Computed values

Ca2In (I4/mmm) / PBEsol / c-axis resistivity due to electron-phonon scattering at 300 K 20.27 μΩ·cm / mean free path l_e of conduction electrons at 300 K 7.313 nm
AlB2-type ScB2 / r²SCAN (remark: doubtful: two programs disagree under PBEsol) / c-axis resistivity due to electron-phonon scattering at 300 K 9.270 μΩ·cm [lab value: resistivity = 15 μΩ cm (295 K)]